{"formula": "MgGeSnS3", "sg": "P3m1", "xc": "r²SCAN", "reciprocal of the direction-averaged inverse hole effective mass [m₀]": 0.221}
{"formula": "AlB2-type NbB2", "measured": "formation enthalpy -255.9 kJ/mol (298 K, fluorine bomb calorimetry)", "xc": "MS2", "formation energy from the elements [eV per atom]": -0.7}
{"formula": "MgSnO2", "sg": "I4mm", "case": "+0.5% biaxial strain in the (100) plane", "xc": "r2SCAN+D3(BJ)", "remark": "without LO-TO splitting", "highest Γ-point phonon frequency [1/cm]": 592}
{"formula": "MnCoGa", "sg": "I4mm", "xc": "PBEsol", "volume [A^3/atom]": 12}